Simulation summary

rhombohedral KO3Br (space group R3m), (11-20) face, slab thickness = 8.9 Å; HSEsol; ionization potential (IP) 7.70 eV
alpha-SnSe (space group Pnma), two-dimensional crystal, 1 monolayer; rev-vdW-DF2; ionization potential (IP) 4.50 eV; vs measured: SnSe (orthorhombic (GeS-type, Pnma)): ionisation energy = 4.92 eV ((100) face, XPS secondary cut-off)
trigonal ordered In0.5Sc0.5N (space group P3m1), (11-20) face, slab thickness = 5.3 Å; DFT (PBEsol); ionization potential (IP) 4.48 eV
trigonal BiTeI (space group P3m1), two-dimensional crystal, 3 ML; r2SCAN+D3(BJ) (remark: doubtful); ionization potential (IP) 6.16 eV
alpha-Hg2MoO4, two-dimensional crystal, 1 monolayer; rev-vdW-DF2; ionization potential (IP) 7.25 eV
rhombohedral PbMgSe2 (space group R-3m), (11-20) face, slab thickness = 4.1 Å; HSE06@PBE; ionization potential (IP) 5.78 eV
orthorhombic HfSiO4 (space group Cmmm), (010) face, slab thickness = 6.5 Å; HSE06@PBE; ionization potential (IP) 8.62 eV
wurtzite InAs, (10-10) face, slab thickness = 11.2 Å; HSE06+D3(BJ); ionization potential (IP) 5.22 eV; vs measured: InAs (F-43m): ionisation energy = 5.3 eV (photoemission threshold)
trigonal ZnSiN2 (space group P3m1), (11-20) face, slab thickness = 7.6 Å; PW91; ionization potential (IP) 5.17 eV
monoclinic PbGa2GeTe2 (space group C2/m), two-dimensional crystal, 1 monolayer; r2SCAN+D3(BJ); ionization potential (IP) 4.47 eV
monoclinic Al2Si2O7 (space group C2/c), (001) face, slab thickness = 13.2 Å; DFT (PBEsol); ionization potential (IP) 6.89 eV
Si2N2O (space group Cmc21), (010) surface, 11.1 Å film; SCAN; ionization potential (IP) 6.88 eV
Bi2Sb4Se9, two-dimensional crystal; rSCAN; ionization potential (IP) 5.78 eV
trigonal CdMgSTe (space group P3m1), (11-20) face, slab thickness = 6.5 Å; DFT (PBEsol); ionization potential (IP) 5.80 eV
TiO2, (001)-oriented slab, roughly 14 angstroms thick; DFT (PBEsol); ionization potential (IP) 6.65 eV
monoclinic TiSn2S6 (space group C2/m), two-dimensional crystal, 1 monolayer; r2SCAN+D3(BJ); ionization potential (IP) 6.74 eV
Ge, (111) face, H-terminated 16.4 Å slab; DFT (PBE); ionization potential (IP) 3.88 eV
rhombohedral Zn2AsBr (space group R3m), (11-20) face, slab thickness = 4.1 Å; PBE+D3; ionization potential (IP) 5.70 eV
1T-HfS2 (space group P-3m1), two-dimensional crystal, 2 ML; HSE06 hybrid DFT; ionization potential (IP) 6.89 eV
SbGaSe2Te (space group C2/m), sheet, 2 layers; PBE+D3(BJ); ionization potential (IP) 5.01 eV
hexagonal YTeCl (space group P63mc), (11-20) face, slab thickness = 6.4 Å; HSE06@PBE; ionization potential (IP) 5.43 eV
orthorhombic HfGeO4 (space group Cmmm), (100) face, slab thickness = 9.8 Å; HSE06@PBE; ionization potential (IP) 9.01 eV
orthorhombic ordered Cd0.8Zn0.2Te (space group Imm2), (100) face, slab thickness = 4.6 Å; DFT (PBE); ionization potential (IP) 5.41 eV
AlBAs2, (11-20) film, about 9 Å thick ({110} on the underlying cubic axes), with Sb for the outermost As; LAK; ionization potential (IP) 4.93 eV